Simulation summary

Q: What does PBE give for Pt7PdGeSi7 (Pm)?
A: The density of states N(E) averaged over approximately E_F ± 0.4 eV is 0.247 states/eV per atom.

Q: What does PBE give for ordered Na0.5Li0.5BaAs (P-62m, hexagonal)?
A: The reciprocal of the direction-averaged inverse hole effective mass is 0.261 m_e.

Q: What does PBE give for PdNiGeSi (Pmn2_1, orthorhombic) (biaxial ε_∥ = +4.5%, (001) plane)?
A: The maximum distance from Pd to its first-shell neighbors is 3.107 angstrom and the (001) out-of-plane strain is -4.855 %.

Q: What does r2SCAN give for ordered Cd0.5Zn0.5S0.75Se0.25 (P3m1, trigonal)?
A: The elastic tensor component C13 is 43.53 GPa, the elastic tensor component C33 is 118.6 GPa, the elastic tensor component C44 is 18.46 GPa, the VRH Poisson's ratio is 0.344, the longitudinal sound speed in the polycrystalline material is 4.461 km/s and the v_t (polycrystal) is 2.178 km/s.

Q: What does PBE+D3(BJ) give for WS2 (P6_3/mmc, hexagonal) ([11-20] axis strained uniaxially by +1.2%) (remark: doubtful)?
A: The electron band mass is 0.52 m_e.

Task: estimate the r2SCAN result for ZrCoAs (P-42m, tetragonal).
Answer: density of states N(E) averaged over approximately E_F ± 0.4 eV 0.472 states/eV per atom and total-energy difference E − E(ordered F-43m) 461.8 meV atom⁻¹

As measured, unstrained CeO2 (Fm-3m) has a volume of 13.18 Å³/atom (298 K, diffraction).
Q: What does SevenNet-0 (machine-learned potential) give for ceria (CeO2) (Fm-3m) (+2% biaxial strain in the (111) plane)?
A: The volume per atom is 13.8 Å3/atom.

Task: estimate the PBEsol result for AgCuS (Cmcm, orthorhombic).
Answer: Voigt–Reuss–Hill shear modulus 17.09 GPa, VRH-averaged elastic modulus E 46.31 GPa, VRH Poisson's ratio 0.355, longitudinal sound speed in the polycrystalline material 3.460 km/s, v_t (polycrystal) 1.641 km/s and Debye temperature from elastic wave velocities 210.8 K